crystal  symmetry  case  observed  theory  result
Sr₂TiNbO₆ (strontium titanium niobium oxide)  Fm-3m, No. 225  -  -  RPA@r2SCAN  formation energy -3.23 eV per atom
V₂TiSe₄Te₂  P-6m2, No. 187  -  -  rev-vdW-DF2  density 5.887 g/cm³; mean distance to the nearest neighbour 2.595 Å; lattice constant a 3.405 Å; lattice constant c 20.25 Å; mean distance from the Ti site to its 6 nearest neighbours 2.758 Å
Zn2Hg2STe3  P3m1  -  -  Stillinger-Weber (force field)  bulk modulus 51 GPa
W-Pt compound W₃Pt  Pm-3n, No. 223  -  -  PET-OMat-S (machine-learned potential)  formation energy 0.02 eV per atom
alpha-Sr₂VO₄  -  -  -  PBEsol  density of states within about 0.2 eV of the Fermi level 0.325 states/eV per atom; spin polarisation near the Fermi level 82.56 %; largest spin moment on one atom 0.740 μB
L12 VPd₃  -  -1% biaxial strain parallel to (001)  -  WC  density of states within about 0.2 eV of the Fermi level 1.190 states/eV per atom; spin polarisation near the Fermi level 87.98 %; largest spin moment on one atom 1.340 μB
ordered Sc₃Te₀.₅Se₀.₅  Amm2, No. 38  +3% (001) biaxial strain, out-of-plane dimension fixed  -  HSE06  calculated band gap 0.00 eV
C₅H₁₀N₂O₇P₂  P-1, No. 2  -  volume = 9.14 Å³/atom (298 K, diffraction)  PET-MAD-S 1.6+D3(BJ) (machine-learned potential)  volume 8.9 Å³ per atom
ordered ZrS₀.₈Se₁.₂  C2/m, No. 12  -  -  r2SCAN+D3(BJ)  mean distance from the Zr site to its 6 nearest neighbours 2.639 Å
Co-Fe-Ni compound CoFe₃Ni₄  P4/mmm, No. 123  [100], [001] shear strain component = +3%  -  AM05  magnetic moment 1.48 μB per atom
Ti5WRu4  P4/mmm  on the lattice of V5WRu4  -  MS1  calculated band gap 0.00 eV
RuC₄O₄  Ibam, No. 72  -  -  PBEsol+DMFT  largest lasting moment of a d shell in the paramagnet 0.009 μB; largest instantaneous moment of a d shell 1.409 μB
Zr-Ir-Au compound ZrIr₂Au  P4/mmm, No. 123  uniaxial strain ε = +2% along [001]  -  PBEsol  density of states within about 0.2 eV of the Fermi level 0.769 states/eV per atom; mean Fermi velocity 3.344 10⁵ m/s; energy relative to the unstrained cell 4.537 meV/atom; uniaxial stress, positive in tension 4.609 GPa
GeSi₂O₆  C222, No. 21  -  -  r2SCAN  lattice constant a 5.119 Å; lattice constant b 9.025 Å; lattice constant c 5.658 Å; density 2.856 g/cm³; mean distance to the nearest neighbour 1.623 Å; shortest distance from Si to its first shell of neighbours 1.607 Å
WReSeS₃  -  atomically thin sheet  -  TASK  calculated band gap 0.00 eV
W-Ru-Al compound WRu₅Al₄  P4/mmm, No. 123  -  -  PET-OMAD-S (machine-learned potential)  bulk modulus 221 GPa
GaS (gallium sulfide)  Pnnm, No. 58  -  GaS (phase not stated): smallest direct gap = 3.05 eV (single crystal, 77 K)  LDA  calculated smallest direct gap 2.073 eV
VPt₂SSe₅  P3m1, No. 156  with the lattice vectors of TaPt₂SSe₅  -  HSE06  calculated band gap 0.00 eV
Ta-Al compound Ta₂Al₃  I4/mmm, No. 139  -  -  r2SCAN  density of states within about 0.2 eV of the Fermi level 0.745 states/eV per atom
V-Au compound VAu₄  C2/m, No. 12  -0.8% biaxial strain parallel to (001)  unstrained VAu4 (I4/m): saturation moment per atom = 0.2013 μB (pulsed-field magnetization)  r2SCAN  magnetic moment 0.00 μB per atom
ordered CdSe₀.₁₂₅Te₀.₈₇₅  R3m, No. 160  -  -  MACE-MPA-0 (machine-learned potential)  volume 36.0 Å³ per atom
BaSrAgP  F-43m  -  -  PBEsol  volume 27.7 Å³ per atom
NiPt  Amm2  +1% uniaxial strain along [001]  -  MEAM (force field)  energy relative to the unstrained cell 0.880 meV/atom; uniaxial stress, positive in tension 2.152 GPa
W-Au-Ni compound WAu₂Ni₂  C2/m, No. 12  -  -  r2SCAN  volume 14.3 Å³ per atom